First-principles data

Q: What does r2SCAN give for CoFeHf in Imma?
A: The largest atomic moment is 2.51 μB, the magnetisation is 0.80 T and the size of the spin polarisation at Fermi level is 32 %.

Q: What does r2SCAN give for AlBeMn2 in Fm-3m?
A: The largest atomic moment is 3.22 μB, the magnetisation is 1.49 T, the size of the spin polarisation at Fermi level is 10 % and the lead of parallel spins over the best other order is 26 meV per magnetic atom.

Task: estimate the r2SCAN result for NaO6OsSi in P312.
Answer: largest atomic moment 0.38 μB, magnetisation 0.00 T and lead of parallel spins over the best other order -12 meV per magnetic atom

Q: What does PBE give for elpasolite F6GdNaRb2?
A: The largest atomic moment is 6.78 μB, the magnetisation is 0.43 T and the lead of parallel spins over the best other order is 0.0 meV per magnetic atom.

Task: estimate the r2SCAN result for EuAgBi in P63mc.
Answer: largest atomic moment 6.90 μB, magnetisation 0.97 T, size of the spin polarisation at Fermi level 100 % and lead of parallel spins over the best other order 6 meV per magnetic atom

Q: What does r2SCAN+U give for O5RuV in P4/n?
A: The largest atomic moment is 1.18 μB, the magnetisation is 0.00 T and the lead of parallel spins over the best other order is -180 meV per magnetic atom.

Q: What does r2SCAN give for barium monoferrite in Cmc21?
A: The largest atomic moment is 3.48 μB, the magnetisation is 0.00 T and the lead of parallel spins over the best other order is -452 meV per magnetic atom.
Experimentally, it has an ordered moment of 3.74 μB (gamma, stuffed tridymite, orthorhombic Cmc2_1, for Fe, 300 K, neutron powder diffraction).

Q: What does r2SCAN give for Eu3Pt3SiP2 in P-6m2 (remark: the magnetic order is undecided)?
A: The largest atomic moment is 6.70 μB, the magnetisation is 0.00 T, the size of the spin polarisation at Fermi level is 0.0 % and the lead of parallel spins over the best other order is -2 meV per magnetic atom.

Task: estimate the r2SCAN result for CsTiF4 in Cmcm.
Answer: largest atomic moment 0.68 μB, magnetisation 0.00 T and lead of parallel spins over the best other order -28 meV per magnetic atom

Task: estimate the HSE06 result for BiMnO3 in R-3.
Answer: largest atomic moment 4.19 μB, magnetisation 0.75 T and lead of parallel spins over the best other order 22 meV per magnetic atom
Measurements on BiMnO3 (monoclinic perovskite, C2) find an ordered moment of 3.2 μB (for Mn, 20 K, neutron powder diffraction). Measurements on BiMnO3 (phase not stated) find a saturation moment per atom of 0.72 μB (polycrystal, bulk).

Task: estimate the r2SCAN+U result for CsTlNiF6 in F-43m.
Answer: largest atomic moment 1.75 μB, magnetisation 0.00 T and lead of parallel spins over the best other order -12.7 meV per magnetic atom

Task: estimate the PBE result for UAg2Ge2 in I4/mmm.
Answer: largest atomic moment 2.40 μB, magnetisation 0.00 T, size of the spin polarisation at Fermi level 0.0 % and lead of parallel spins over the best other order -34 meV per magnetic atom

Q: What does r2SCAN give for C15b Laves phase CaMgNi4?
A: The largest atomic moment is 0.38 μB, the magnetisation is 0.18 T, the size of the spin polarisation at Fermi level is 43 % and the lead of parallel spins over the best other order is 8 meV per magnetic atom.

Q: What does r2SCAN give for Cr3S6Zr in C2/m?
A: The largest atomic moment is 3.38 μB and the lead of parallel spins over the best other order is -18 meV per magnetic atom.

Q: What does r2SCAN+U give for MnO4Ta in P-1?
A: The largest atomic moment is 3.33 μB, the magnetisation is 0.00 T and the lead of parallel spins over the best other order is -14.9 meV per magnetic atom.

Q: What does PBE give for Cl6NiRb2V in Fm-3m?
A: The largest atomic moment is 2.07 μB, the magnetisation is 0.00 T, the size of the spin polarisation at Fermi level is 0.0 % and the lead of parallel spins over the best other order is -1.5 meV per magnetic atom.

Task: estimate the r2SCAN result for CoIr2Rh2 in I4/mmm (remark: the magnetic order is undecided).
Answer: largest atomic moment 1.91 μB, magnetisation 0.36 T, size of the spin polarisation at Fermi level 0.0 % and lead of parallel spins over the best other order 1 meV per magnetic atom

Q: What does r2SCAN+U give for CoCsO2 in Cmce?
A: The largest atomic moment is 2.70 μB, the magnetisation is 0.00 T and the lead of parallel spins over the best other order is -208 meV per magnetic atom.
As measured, it has an ordered moment of 2.628 μB (for Co, 300 K, neutron powder diffraction).

Task: estimate the r2SCAN result for Co4Ge4Mg3Ti in Pm.
Answer: largest atomic moment 0.87 μB, magnetisation 0.00 T and size of the spin polarisation at Fermi level 0.0 %

Q: What does PBE give for La2CoTiO6 in P21/c?
A: The largest atomic moment is 2.45 μB, the magnetisation is 0.00 T and the lead of parallel spins over the best other order is -13 meV per magnetic atom.
Measurements on La2CoTiO6 (P21/c) find an ordered moment of 2.88 μB (for Co, 1.5 K, neutron powder diffraction).

Q: What does r2SCAN+rVV10 give for Cu2MgO4 in R-3m?
A: The largest atomic moment is 0.93 μB, the magnetisation is 0.00 T and the lead of parallel spins over the best other order is -16 meV per magnetic atom.

Q: What does r2SCAN give for Cl2CrITl in P4mm?
A: The largest atomic moment is 3.54 μB, the magnetisation is 0.33 T, the size of the spin polarisation at Fermi level is 100 % and the lead of parallel spins over the best other order is 65.7 meV per magnetic atom.

Task: estimate the r2SCAN result for Cu3O4Ti in Pnnm.
Answer: largest atomic moment 0.62 μB, magnetisation 0.00 T and lead of parallel spins over the best other order -5 meV per magnetic atom

Q: What does r2SCAN give for B6FeV2 in R-3m?
A: The largest atomic moment is 2.84 μB, the magnetisation is 0.00 T, the size of the spin polarisation at Fermi level is 0.0 % and the lead of parallel spins over the best other order is -13 meV per magnetic atom.

Q: What does r2SCAN give for C4TiVW2 in P-3m1?
A: The largest atomic moment is 0.74 μB, the magnetisation is 0.13 T, the size of the spin polarisation at Fermi level is 63 % and the lead of parallel spins over the best other order is 1 meV per magnetic atom.

Task: estimate the r2SCAN result for ScMnCoNi3 in R3m.
Answer: largest atomic moment 3.98 μB, magnetisation 1.05 T, size of the spin polarisation at Fermi level 34 % and lead of parallel spins over the best other order 49 meV per magnetic atom

Q: What does r2SCAN give for Hf5Al3 in P63/mcm (remark: the magnetic order is undecided)?
A: The largest atomic moment is 0.11 μB, the magnetisation is 0.04 T, the size of the spin polarisation at Fermi level is 4 % and the lead of parallel spins over the best other order is 2 meV per magnetic atom.

Q: What does r2SCAN give for LiCrS2 in P-3m1?
A: The largest atomic moment is 2.69 μB.
In experiments on it, the ordered moment is 2.26 μB (powder, for Cr, neutron diffraction).

Task: estimate the r2SCAN result for Eu4LiMgN2 in R-3m.
Answer: largest atomic moment 6.63 μB, magnetisation 1.71 T, size of the spin polarisation at Fermi level 78 % and lead of parallel spins over the best other order 12 meV per magnetic atom

Task: estimate the PBEsol result for Mn2NiSi3Y2 in P4/nmm (remark: the magnetic order is undecided).
Answer: largest atomic moment 1.77 μB, magnetisation 0.00 T, size of the spin polarisation at Fermi level 0.0 % and lead of parallel spins over the best other order -1 meV per magnetic atom

Q: What does r2SCAN give for AlCrTe4V in Pmc21 (remark: the magnetic order is undecided)?
A: The largest atomic moment is 3.20 μB, the magnetisation is 0.18 T and the lead of parallel spins over the best other order is -12.1 meV per magnetic atom.

Q: What does HSE06 give for Sm2MnTiO6 in P21/c (remark: 4f moments left out)?
A: The largest atomic moment is 4.19 μB and the magnetisation is 0.00 T.